Computed values

## Ti4Ga3Hg (space group I4/mmm), on the lattice of Ti4Cu3Hg
r2SCAN results
average DOS within approximately ±0.2 eV of the Fermi level: 0.630 states/eV per atom

## hexagonal SeTi₂ (space group P6₃/mmc), on the lattice of Hf2Se
r2SCAN results
mean NN distance: 2.756 Å
average Ti-site bond length (6 nearest neighbors): 2.892 Å

## tetragonal Ge₂SSe (space group I4₁/amd), at 2 GPa
r2SCAN+SOC results
atomic volume: 20.3 Å^3/atom

## alpha-SnO (space group P4/nmm), -1% uniaxial strain along [110]
v2-sregTM results
average DOS within approximately ±0.2 eV of the Fermi level: 0.046 states/eV per atom

## tetragonal Se₄SnZn₂ (space group I-4), at 3 GPa
r2SCAN results
εs: 10.4

## monoclinic BiNa₂O₄Y (space group P2/m), at 7.5 GPa
HSE06 results
atomic volume: 13.3 Å^3/atom

## orthorhombic titanium orthosilicate (space group Cmmm), at 15 GPa
PBE0 results
theoretical band-gap energy: 3.47 eV

## trigonal F₂N₂O₆Zr (space group P-3m1)
AK13 results
average electronic part of the relative permittivity: 3.237
isotropically averaged refractive index n(λ → ∞): 1.799
Δn (ne − no): -0.190

## rhombohedral GeMoO₂ (space group R-3m), -3% uniaxial strain along [11-20], other dimensions held
SevenNet-0 (machine-learned potential) results
softest optical mode frequency at q = 0 (negative if unstable): 67.30 cm⁻¹

## Au4GaAl3 (space group P4/mmm)
MS1 results
atomic volume: 16.1 Å^3/atom

## MgLaYAl (space group F-43m)
PBEsol results
softest optical mode frequency at q = 0 (negative if unstable): 140.5 cm⁻¹

## rhombohedral Al₂Bi₃GaH₃Rb₃ (space group R3), +2% uniaxial strain along [1-100]
SevenNet-0+D3(BJ) (machine-learned potential) results
softest optical mode frequency at q = 0 (negative if unstable): 41.50 cm⁻¹

## orthorhombic zirconium molybdate (space group Pmn2₁), -2% uniaxial strain along [001]
PBEsol results
remark: doubtful: the cell isn't fully relaxed
softest optical mode frequency at q = 0 (negative if unstable): 24.87 cm⁻¹
average electronic part of the relative permittivity: 3.761
isotropically averaged refractive index n(λ → ∞): 1.939

## ZnTiF6 (space group Fm-3m), -3% biaxial strain in the (001) plane
PET-MAD-S 1.6 (machine-learned potential) results
atomic volume: 13.9 Å^3/atom

## trigonal BaO₆PbW (space group P312)
r2SCAN results
atomic volume: 16.5 Å^3/atom

## CaF2-type cobalt disilicide
PET-OMAD-S (machine-learned potential) results
atomic volume: 12.5 Å^3/atom
observed: volume = 12.87 Å³/atom (diffraction)

## monoclinic seleninyl fluoride (space group P2₁/m), at 4 GPa
rVV10 results
softest optical mode frequency at q = 0 (negative if unstable): 90.04 cm⁻¹

## cubic CuNi₄Ti (space group F-43m)
LDA results
remark: doubtful
average DOS within approximately ±0.2 eV of the Fermi level: 0.596 states/eV per atom

## hexagonal HgSnYb (space group P6₃mc), +2% biaxial strain in the (0001) plane
PBEsol results
E_strained − E_unstrained: 8.100 meV/atom
avg. in-plane stress (+ = tension): 2.533 GPa

## Ca2Cu2PAs (space group P-6m2), +0.8% uniaxial strain along [1-100]
PBEsol results
average DOS within approximately ±0.2 eV of the Fermi level: 0.157 states/eV per atom
E_strained − E_unstrained: 0.609 meV/atom
σ (uniaxial, tension positive): 1.317 GPa

## wurtzite ZnO (space group P63mc), -2.4% biaxial strain in the (10-10) plane
r2SCAN results
softest optical mode frequency at q = 0 (negative if unstable): 87.98 cm⁻¹

## rhombohedral Co₂MnZn₄ (space group R-3m)
r2SCAN results
length of lattice vector a: 4.141 Å
cell parameter along the c axis: 18.20 Å
calculated density: 8.005 g/cc
mean NN distance: 2.490 Å

## tetragonal AgInO₄Sn (space group I-4)
DD-RSH-CAM+SOC results
theoretical band-gap energy: 3.17 eV

## rhombohedral AlHKSb (space group R3m), +2% biaxial strain in the (0001) plane
PBEsol results
remark: without LO-TO splitting
maximum zone-center phonon frequency (no LO-TO splitting): 1551 cm⁻¹

## HfTiRuN3 (space group I4mm)
HSE06 results
remark: doubtful: it includes the strain energy of another functional's geometry
formation energy: -1.12 eV/atom

## rhombohedral AlF₆Sb (space group R-3)
PET-OMat-S (machine-learned potential) results
softest optical mode frequency at q = 0 (negative if unstable): 82.87 cm⁻¹

## tetragonal AgAuTi₄Zr₆ (space group I4/mmm)
HSE06 results
softest optical mode frequency at q = 0 (negative if unstable): 61.91 cm⁻¹

## triclinic CuLu₃O₆ (space group P-1), +2% uniaxial strain along [100]
PBEsol results
remark: without LO-TO splitting
maximum zone-center phonon frequency (no LO-TO splitting): 630 cm⁻¹

## tetragonal CHf₂Zr₂ (space group P4/mmm)
HSE06 results
remark: doubtful: it includes the strain energy of another functional's geometry
formation energy: -0.27 eV/atom

## tetragonal dicobalt boride (space group I4/mcm), +1.6% biaxial strain in the (001) plane
MACE-MPA-0 (machine-learned potential) results
remark: without LO-TO splitting
maximum zone-center phonon frequency (no LO-TO splitting): 471 cm⁻¹

## triclinic Cl₄F₂FrRu (space group P-1)
r2SCAN results
remark: not the ground state
magnetization M: 0.38 μB/atom

## cubic Al₂CaLa (space group Fm-3m)
r2SCAN+D4 results
average DOS within approximately ±0.2 eV of the Fermi level: 0.647 states/eV per atom
⟨vF⟩: 5.112 10⁵ m/s